Computed values

Task: estimate the r2SCAN result for H4CoO2Cl2 [C2/m].
Answer: volume 12.0 Å³ per atom
In the lab, it shows a volume of 12.02 Å³/atom (5 K, diffraction).

Q: What does AM05 give for TiSi3O8 [P3m1]?
A: The volume is 19.0 Å³ per atom.

Task: estimate the PBE result for TaW2N3 [R32] (+3% biaxial strain in the (0001) plane).
Answer: volume 11.0 Å³ per atom

Task: estimate the PBE+D3(BJ) result for WSeS [P-3m1].
Answer: volume 18.6 Å³ per atom

Q: What does Stillinger-Weber (force field) give for Cd4SSe2Te [Pm] (+1.5% biaxial strain in the (010) plane)?
A: The volume is 28.9 Å³ per atom.

Q: What does PBE give for fcc Ni (-0.75% isotropic strain within the (001) plane)?
A: The volume is 10.8 Å³ per atom.
In the lab, unstrained Ni (Fm-3m) shows a volume of 10.94 Å³/atom (293 K, diffraction).

Q: What does PBEsol give for cuprite-type Ag2O?
A: The volume is 17.3 Å³ per atom.
As measured, Ag2O (Pn-3m) has a volume of 17.98 Å³/atom (diffraction).

Q: What does PBEsol give for ZrTi3Si2Ge2 [Pm]?
A: The volume is 15.8 Å³ per atom.

Task: estimate the PET-OMat-S (machine-learned potential) result for MgZnO2 [Pm] (-0.5% isotropic strain within the (001) plane).
Answer: volume 9.9 Å³ per atom

Q: What does PBE give for monoclinic AlNbO4 [C2/m] (-4.5% isotropic strain within the (001) plane)?
A: The volume is 11.4 Å³ per atom.

Task: estimate the r2SCAN+D3(BJ) result for In2TeSe [P3m1].
Answer: volume 32.7 Å³ per atom

Task: estimate the LDA result for GeSnSTe [Amm2].
Answer: volume 24.5 Å³ per atom

Q: What does PBEsol give for wurtzite CdTe [P63mc]?
A: The volume is 34.2 Å³ per atom.
In the lab, CdTe (F-43m) shows a volume of 34.01 Å³/atom (diffraction).

Q: What does SevenNet-0 (machine-learned potential) give for TaWMo2P4 [Cm]?
A: The volume is 14.9 Å³ per atom.

Q: What does PBEsol give for MgCdSSe [Pmm2] (-0.5% axial strain in the [010] direction)?
A: The volume is 25.3 Å³ per atom.

Q: What does PBEsol give for ScInGa2O6 [R3] (-0.75% isotropic strain within the (0001) plane)?
A: The volume is 10.8 Å³ per atom.

Task: estimate the PBEsol result for zinc-blende CdO.
Answer: volume 16.3 Å³ per atom
Experiment gives CdO (Fm-3m) a volume of 12.94 Å³/atom (diffraction).

Q: What does PBEsol give for YSc3InN5 [I4mm]?
A: The volume is 12.2 Å³ per atom.

Task: estimate the PET-MAD-S 1.6 (machine-learned potential) result for TaNbC2 [P-6].
Answer: volume 12.3 Å³ per atom

Task: estimate the MACE-MPA-0 (machine-learned potential) result for Hf3Ti2N5 [R-3m].
Answer: volume 10.9 Å³ per atom

Task: estimate the MACE-MPA-0 (machine-learned potential) result for Sr3GeTe [P3m1].
Answer: volume 37.4 Å³ per atom

Q: What does PET-OMat-S (machine-learned potential) give for LaNi2Si3 [P6/mmm]?
A: The volume is 15.1 Å³ per atom.

Q: What does PBE give for Ba3NiAgHg9 [Pmm2]?
A: The volume is 28.6 Å³ per atom.

Task: estimate the PET-OMat-S (machine-learned potential) result for TaTiC2 [P4/mmm].
Answer: volume 10.7 Å³ per atom